rev-vdW-DF2 predicts that a neutral C vacancy (next to 2 Ta and 4 V) in Ta2VC3 (tantalum vanadium carbide) (I4/mmm) (30-atom cell) has an electronic DOS in a window of about ±0.4 eV centered on the Fermi energy of 0.422 states/eV per atom.
PBE0@PBE predicts that the tin disulfide (110) surface (I-42d) (8.7 Å film) has a calculated band gap of 3.35 eV. When bulk SnS2 (P-3m1) is measured, the band gap is 2.14 eV (300 K, optical absorption).
GGA-PBE predicts that a neutral In vacancy (site 1 of 4) in In2GaN3 (indium gallium nitride) (P3m1) (36-atom cell) (remark: doubtful: the moment doesn't fit the electron count, so bands are partly filled on this k-mesh) has a net spin magnetic moment per cell of 2.806 μ_B and a largest local magnetic moment (spin contribution) of 0.247 μ_B.
GGA-PBEsol predicts that the monoclinic aluminum niobate (001) surface (6.2 Å film) has an average nearest-neighbour interatomic distance of 1.865 Å, a slab thickness between the outermost nuclei of 4.598 Å and a minimum atomic pair distance r_min of 1.786 Å.